Calculated properties

Within r²SCAN, GaAlN2 (R3m) is found to have a volume of 10.9 A^3/atom.

Within r²SCAN, VHfTaO₆ (P4₂nm) is found to have a volume of 11.6 A^3/atom.

Within HSEsol, CrAl (Pm-3m) (remark: not the ground state) is found to have a volume of 13.7 A^3/atom.

CoGaGe (P4/nmm) was studied in r²SCAN, where its volume equals 14.2 A^3/atom.

Cu₂HgSiS₄ (I-42m) was studied in r²SCAN, where its volume equals 19.2 A^3/atom.

Mg₂NiN₂ (Fmmm) was studied in r2SCAN+rVV10, where its volume equals 11.3 A^3/atom.

Within r2SCAN+D3(BJ), Mg₂CdHgS₂Se₂ (Pmm2) is found to have a volume of 25.4 A^3/atom.

RuGe₂ (C2/m) was studied in PET-MAD-S 1.6 (machine-learned potential), where its volume equals 15.5 A^3/atom.

Within PBEsol, InGa₂AlSb₂As₂ (Cm) (-1% uniaxial strain along [001]) is found to have a volume of 26.8 A^3/atom.

scheelite-type scandium orthovanadate (I4₁/a) was studied in r2SCAN+D3(BJ), where its volume equals 10.3 A^3/atom. In the lab, ScVO4 (I41/amd) shows a volume of 11.72 Å³/atom (diffraction).

Within r²SCAN, Hf₂Al (I4/mmm) is found to have a volume of 20.1 A^3/atom.

La3In2 (Immm) (-3.6% biaxial strain in the (010) plane) was studied in BLYP (remark: doubtful: it relaxed to a cell whose proportions differ from the given one's by over 8%), where its volume equals 34.0 A^3/atom.

Within HSE06, ZnMoO4 (P2/c) (-3% biaxial strain in the (100) plane) is found to have a volume of 10.6 A^3/atom. Experiment gives unstrained ZnMoO4 (P-1) a volume of 14.27 Å³/atom (diffraction).

Within PET-OMat-S+D3(BJ) (machine-learned potential), CdBe₇S₅Se₃ (P3m1) is found to have a volume of 16.2 A^3/atom.

Within SevenNet-l3i5 (machine-learned potential), GdNbO₄ (gadolinium orthoniobate) (I4₁/amd) is found to have a volume of 15.5 A^3/atom.

SrMg₂N₂ (P-3m1) (+1.5% uniaxial strain along [1-100]) was studied in AM05, where its volume equals 14.4 A^3/atom.